First-principles data

When Hf1 Os1 P1 in P-62m, #189 is calculated with r2SCAN, the calculated density is 14.72 g/cc, the mean nearest-neighbour distance is 2.521 Å, the lattice parameter along the a axis is 6.381 Å, the c-axis length is 3.837 Å and the avg. NN distance at the Hf site (15 neighbors) is 2.971 Å. Measurements on Hf1 Os1 P1 (P-62m) find a = 6.417, c = 3.792 Å (powder X-ray diffraction). When SrCaCu2Ga2 in P-3m1 is calculated with r2SCAN, the calculated density is 4.949 g/cc, the mean nearest-neighbour distance is 2.737 Å, the lattice parameter along the a axis is 4.318 Å, the c-axis length is 8.193 Å and the avg. NN distance at the Cu site (3 neighbors) is 2.493 Å.